{"compound": "Al₂AsIn₂Sb₃", "space_group": "R3m, rhombohedral", "method": "optB88-vdW", "volume per atom [A^3/atom]": 31.3}
{"compound": "SrAuSi", "space_group": "P63/mmc", "method": "WC", "calculated bandgap energy [eV]": 0.00}
{"compound": "15R-CSi", "system": "biaxially strained by +0.8% in the (112̄0) plane", "method": "DFT-PBEsol", "volume per atom [A^3/atom]": 10.5, "experiment": "unstrained CSi (P3m1): volume = 10.34 Å³/atom (diffraction)"}
{"compound": "Al₂BaS₂Se₂", "space_group": "Cccm, orthorhombic", "method": "r2SCAN+rVV10", "calculated bandgap energy [eV]": 3.64}